DFT results

compound & symmetry & case & theory & remark & calculated band gap [eV] & observed \\
\hline
LiMg$_{2}$MnN$_{4}$ & #31 & spin polarization neglected & r2SCANh & - & 1.74 & - \\
NiOsIr & Imm2 & - & DFT (r2SCAN) & - & 0.00 & - \\
ordered Mg$_{0.5}$Hg$_{0.5}$Te & #160 & - & DD-r2SCANH with spin-orbit coupling & - & 0.91 & - \\
K$_{2}$NaSr$_{2}$GaAs$_{2}$Te$_{2}$ & #72 & - & DFT (r2SCAN) & - & 1.31 & - \\
HfZr3O6 & Cmm2 & - & DFT (r2SCAN) & - & 0.00 & - \\
In$_{7}$Ga$_{16}$SbN$_{24}$ & #6 & - & hybrid DFT (HSE06) & - & 0.83 & - \\
Cd$_{3}$BeS$_{8}$ & #146 & - & G0W0 with spin-orbit coupling & - & 2.73 & - \\
Pt$_{3}$Sn$_{4}$Se$_{4}$ & #1 & - & r2SCAN+rVV10 & - & 0.46 & - \\
rutile-type PdF$_{2}$ & - & - & hybrid DFT (HSE06) & - & 3.20 & - \\
geikielite (MgTiO$_{3}$) & #148 & - & hybrid DFT (HSE06) & - & 5.31 & band gap 3.7 eV (geikielite) \\
Na$_{2}$LiAlH$_{6}$ & #14 & - & hybrid DFT (HSE06) & - & 4.00 & - \\
NdTaO$_{4}$ & #14 & - & hybrid DFT (HSE06) & 4f levels left out & 5.22 & - \\
Mn$_{4}$NiBiTe & #46 & - & DFT (r2SCAN) & - & 0.00 & - \\
NaTlTa$_{2}$O$_{7}$ & #74 & - & DD-RSH-CAM with spin-orbit coupling & - & 3.59 & - \\
CsBa$_{3}$HfTa$_{2}$O$_{9}$(BO$_{3}$) & #100 & - & DFT (r2SCAN) & - & 2.05 & - \\
CsLiO & #64 & - & hybrid DFT (HSE06) & - & 3.80 & - \\
Ba2ZnTeF4 & Pm & - & hybrid DFT (HSE06) & - & 2.69 & - \\
CsScSe2 & R3m & - & DFT (r2SCAN) & - & 1.78 & - \\
TlCuMg17Cd5S24 & P1 & - & r2SCANh & - & 1.65 & - \\
LaBiO$_{3}$ & #161 & - & hybrid DFT (HSE06) & - & 4.39 & - \\
BaCuScS$_{3}$ & #63 & - & hybrid DFT (HSE06) & - & 1.76 & band gap 2.06 eV (powder, diffuse reflection spectroscopy) \\
Be$_{4}$W$_{2}$H$_{12}$C$_{3}$O$_{8}$F$_{4}$ & #36 & - & hybrid DFT (HSE06) & - & 6.45 & - \\
cristobalite-type PON & #24 & - & DD-RSH-CAM & - & 8.66 & - \\
cubic BAs & F-43m & - & DFT (r2SCAN) & - & 1.36 & band gap 1.82 eV (zincblende) \\